DFT results

ScMn2B2 (space group I4/mmm), (103) surface by r²SCAN → work function 3.54 eV
MnCd₂Te₃ (space group Imm2, #44) by HSE06 → calculated band gap 2.09 eV
defect chalcopyrite HgGa2Se4 (space group I-4) by G0W0 with spin-orbit coupling → calculated band gap 1.96 eV [experiment: band gap 1.95 eV]
beta-WB (space group Cmcm) by r²SCAN → volumetric mass density 15.62 g/cc, decomposition energy ΔEd (compound minus competing phases) 15 meV atom⁻¹, cohesive energy Ec 7.44 eV atom⁻¹, DOS(EF) 0.38 per eV per atom [experiment: density 16 g/cm³ (β); WB (tetragonal, I41/amd): cohesive energy 7.73 eV per atom (atomization energy from thermochemical data at 298 K)]
VLuO₃ (space group Pnma, #62) by HSE06 → E_f -3.24 eV atom⁻¹
Al₅Mn (space group R3̄c, #167) by r²SCAN → cell volume per atom 14.9 A^3/atom
C₁₅H₈O₂NF₃ (space group Cc, #9), (100) face by r2SCAN+rVV10 → surface energy σ 0.15 J/m²
Ba₂SeO₅ (space group Fmm2, #42) by r²SCAN → G 19.2 GPa, E 49.5 GPa